Calculated properties

| formula | space group | system | method | longitudinal speed of sound in a polycrystal [km/s] | transverse speed of sound in a polycrystal [km/s] | elastic Debye temperature [K] | expt. |
|---|---|---|---|---|---|---|---|
| Pd7Al | Fm-3m | - | PET-OMat-S (machine-learned potential) | 4.523 | 1.981 | 269.6 | - |
| RuPtAgAl3 | Amm2 | - | PBEsol | 5.006 | 2.466 | 336.8 | - |
| monoclinic Pt<sub>10</sub>RhIr | C2/m | - | PBEsol | 4.451 | 2.066 | 282.0 | - |
| BaCd2C3N6 | C2/m | - | PBEsol | 4.812 | 2.106 | 288.2 | - |
| cubic MgBa<sub>3</sub>O | Pm-3m | - | SevenNet-l3i5 (machine-learned potential) | 2.516 | 1.554 | 152.2 | - |
| cubic ZnKF<sub>3</sub> | - | - | PET-OMAD-S (machine-learned potential) | 5.577 | 3.002 | 420.9 | longitudinal speed of sound = 5.733 km/s (cubic perovskite, 295 K, isotropic Hill average of measured single-crystal elastic constants, ultrasonic pulse), transverse speed of sound = 3.121 km/s (perovskite, 295 K, Hill average of measured single-crystal constants, ultrasonic pulse), Debye temperature = 438 K (295 K, from elastic constants, VRH average of room-temperature elastic constants of Rousseau et al.) |
| orthorhombic SnSi<sub>5</sub>C<sub>6</sub> | Pmm2 | - | PBEsol | 10.11 | 6.282 | 922.9 | - |
| TaTiB4 | Pmmm | 1 + 1 superlattice | PBEsol | 8.543 | 5.409 | 861.3 | - |